DFT results

With PBEsol, we obtain for the Mg-Mo-Ga compound Mg14MoGa in Amm2 a V/N of 20.7 Å³/atom. Calculations on BAlSb2 in P-4m2 with PBE yield a V/N of 24.1 Å³/atom. Calculations on Ge2BC2 in I4/mmm with PBEsol yield a V/N of 11.9 Å³/atom. Calculations on GeBi2Se2Te2 in Imm2 with PBEsol yield a V/N of 30.1 Å³/atom. Calculations on ZrMoCN in R3m with r2SCAN yield a V/N of 11.3 Å³/atom. With SevenNet-l3i5 (machine-learned potential), we obtain for ZrGe2SiO8 in P2/m a V/N of 10.4 Å³/atom. Calculations on nitratine (NaNO3) in R-3c with SevenNet-0 (machine-learned potential) yield a V/N of 13.0 Å³/atom. In the lab, NaNO3 (R-3c) shows a volume of 12.28 Å³/atom (diffraction). Calculations on the Co-Pd compound CoPd in P-6m2 (-2.4% uniaxial strain along [11-20]) with PET-OMat-S (machine-learned potential) yield a V/N of 13.2 Å³/atom. With PET-MAD-S 1.6 (machine-learned potential), we obtain for ordered In0.5Al0.5N in P3m1 a V/N of 12.9 Å³/atom. Calculations on ordered Ba0.75Ca0.25H2 in Pm-3m with PET-MAD-S 1.6+D3(BJ) (machine-learned potential) yield a V/N of 18.4 Å³/atom. Calculations on TaNb3As2P2 in Cm (+2.25% biaxial strain in the (010) plane) with PET-OMat-S (machine-learned potential) yield a V/N of 17.4 Å³/atom. With r2SCAN, we obtain for TaSnS2 (tantalum tin sulfide) in P63/mmc (+1% biaxial strain in the (0001) plane) a V/N of 21.3 Å³/atom. Experiment gives unstrained TaSnS2 (P63/mmc) a volume of 20.49 Å³/atom (diffraction).